Computed values

According to PBEsol, 2H-CuScO2 (P63/mmc) (remark: doubtful) has a hole mass (harmonic mean over directions) of 2.003 m_e.
According to PBE, rhombohedral Sn2ZnMgO6 (#146) (+1% isotropic strain within the (11-20) plane) has a volume of 12.0 Å³ per atom.
At the LDA level, ZrHf3Si4 (Pmm2) shows a calculated band gap of 0.00 eV.
Experimentally, unstrained ZnS (cubic, F-43m) has a bulk modulus of 78 GPa (polycrystal, 293 K). According to Stillinger-Weber (force field), cubic ZnS (#216) (keeping the ZnSe lattice) has a bulk modulus of 65 GPa.
In the lab, GaSb (F-43m) shows a formation enthalpy of -41.9 kJ/mol. At the r²SCAN level, tetragonal GaSb (#123) (remark: doubtful: it includes the strain energy of another functional's geometry) shows a formation energy of 0.26 eV per atom.
At the r²SCAN level, cubic CuMg3O4 (#221) ((001)-plane biaxial strain: +1%, cell clamped out of plane) (remark: doubtful) shows an energy relative to the unstrained cell of 2.056 meV/atom.
At the r²SCAN level, Sn2Si (Imma) (+1% uniaxial strain along [010], other dimensions held) shows a density of states within about 0.2 eV of the Fermi level of 0.057 states/eV per atom, an energy relative to the unstrained cell of 0.977 meV/atom and a uniaxial stress, positive in tension of 1.055 GPa.
Experimentally, BeCl2 (Ibam) has a volume of 22.58 Å³/atom (diffraction). At the r²SCAN+D3(BJ) level, α-BeCl2 shows a volume of 21.6 Å³ per atom.